First-principles data

PBE gives Zr3TiNb2N6 in Pm, #6 (+2% uniaxial strain along [100]) a lattice parameter a of 5.607 angstrom, a b-axis length of 3.152 angstrom, a c lattice constant of 7.741 angstrom, a density ρ of 7.178 g cm⁻³, a mean NN distance of 2.205 angstrom and a minimum first-shell coordination distance d_min of N of 2.154 angstrom.
PBE gives B2 AlRh in Pm-3m, #221 (on the lattice of FeRh) a mean NN distance of 2.606 angstrom and a ⟨d_NN⟩ (Al site, 8-fold coordination) of 2.606 angstrom.
PBE predicts that HoNi4As2 in P42/mnm, #136 has an average volume per atom of 14.1 Å³/atom.
PBE predicts that RbAsF6 in R-3, #148 (remark: doubtful) has a c lattice constant of 15.56 angstrom.
Stillinger-Weber (force field) predicts that ordered Hg0.5Zn0.5Se in P3m1, #156 has an average volume per atom of 25.3 Å³/atom.
SevenNet-l3i5 (machine-learned potential) predicts that W3CrB8 in P3m1, #156 has a bulk modulus B of 323 GPa.
PBE gives KF in Fm-3m, #225 an average volume per atom of 19.8 Å³/atom. Experiment gives it a volume of 19.11 Å³/atom (diffraction).
PBE gives ordered PbTe0.5S0.5 in R-3m, #166 a calculated lowest direct band-gap energy E_dir of 0.659 eV.
PBEsol gives Si11C in Pm, #6 (+1% biaxial strain in the (001) plane) an electronic DOS in a window of about ±0.4 eV centered on the Fermi energy of 0.070 states/eV per atom.
r²SCAN+D3(BJ) gives W3ReS4Se4 in P3m1, #156 a lattice parameter a of 3.235 angstrom, a c lattice constant of 25.34 angstrom, a density ρ of 8.548 g cm⁻³, a mean NN distance of 2.444 angstrom, a minimum first-shell coordination distance d_min of W of 2.412 angstrom and a maximum first-shell W–neighbour separation r_max of 2.526 angstrom.
PET-OMat-S (machine-learned potential) gives Ga3PAs2 in Cc, #9 a formation energy per atom of -0.36 eV atom⁻¹.
PBEsol gives HfZr2O6 in C2 (remark: doubtful) an orientationally averaged effective hole mass (harmonic average) of 2.113 m_0.
rev-vdW-DF2 gives TaWSe2Te2 in P-6m2 (-1% uniaxial strain along [1-100]) an avg. transverse strain ε_T of 0.226 %.
SCAN gives zincblende Si0.5Ge0.5 in F-43m, #216 an average volume per atom of 21.3 Å³/atom.
LDA predicts that hcp Cu (+2.25% biaxial strain in the (10-10) plane) has an average volume per atom of 11.1 Å³/atom. Experimentally, unstrained Cu (Fm-3m) has a volume of 11.58 Å³/atom (diffraction).
PBEsol predicts that PbSnCdSe3 in I4mm, #107 (at 2 GPa) has an average volume per atom of 25.1 Å³/atom.